Within HSE06@PBE, Hf1 O6 Pb2 Sn1 (Pmm2, #25) (+2% biaxial strain parallel to (010), zero out-of-plane strain) is found to have a theoretical electronic band gap of 3.9 eV. Within GGA-PBE, Cu1 Fe5 Se6 (R-3, #148) (+1% biaxial strain parallel to (0001)) is found to have a theoretical electronic band gap of 0.0 eV. Within LDA, Be1 O2 Zn1 (P3m1, #156) is found to have a theoretical electronic band gap of 2.1 eV. Ge3 Hf1 O9 Ti2 (P4mm, #99) was studied in rVV10, where its theoretical electronic band gap equals 1.5 eV. S1 Se1 W1 (R3m, #160) (+1.5% biaxial strain parallel to (0001)) was studied in WC, where its theoretical electronic band gap equals 0.8 eV. Experiment gives S1 Se1 W1 (R3m) an optical gap of 1.84 eV (film, 1 layer, photoluminescence band centre). NaScO2 (I41/amd) was studied in LDA, where its theoretical electronic band gap equals 3.4 eV. PtHg (P4/mmm) was studied in GGA-PBEsol, where its theoretical electronic band gap equals 0.0 eV. Within r2SCAN+rVV10, Mo2 S3 Se1 (P3m1, #156) (uniaxial [11-20] strain of -0.5%) is found to have a theoretical electronic band gap of 0.8 eV. Experimentally, Mo2 S3 Se1 (alloy, P63/mmc) has an optical gap of 1.79 eV (1 layer, photoluminescence). NbWSe4 (P-6m2) (+1.2% biaxial strain in the (0001) plane) was studied in GFN1-xTB (tight binding), where its theoretical electronic band gap equals 0.0 eV. Within HSE06, Al2 S3 (Cc, #9) (at the lattice parameters of Ga2S3) is found to have a theoretical electronic band gap of 4.0 eV. In the lab, unstrained Al2 S3 (α, P61) shows a band gap of 4.1 eV (300 K). Cs1 Cu1 N2 Zr1 (P-4m2, #115) (at the lattice parameters of CsCuTiN2) was studied in GGA-PBEsol, where its theoretical electronic band gap equals 1.2 eV. Mo2 Re1 S8 Ta1 (Pmm2, #25) (-1% biaxial strain parallel to (010)) was studied in HSE06@PBE, where its theoretical electronic band gap equals 1.0 eV. Within LAK, YSc2N3 (I4/mmm) is found to have a theoretical electronic band gap of 0.6 eV. Ga2InBAs4 (Pm) was studied in r2SCAN+D3(BJ) (remark: doubtful: the gap is so narrow that the bands may be crossed or inverted), where its theoretical electronic band gap equals 0.0 eV. Ca1 O3 Sn1 (R3m, #160) (under 16 GPa pressure) was studied in HSE06@PBE, where its theoretical electronic band gap equals 4.9 eV. In the lab, Ca1 O3 Sn1 (perovskite, Pnma) at ambient pressure shows an optical gap of 4.44 eV. TiO2 (P42/mnm) (on the lattice of GeO2) was studied in r²SCAN, where its theoretical electronic band gap equals 2.3 eV. Measurements on unstrained TiO2 (rutile, P42/mnm) find a band gap of 3.0 eV (direct).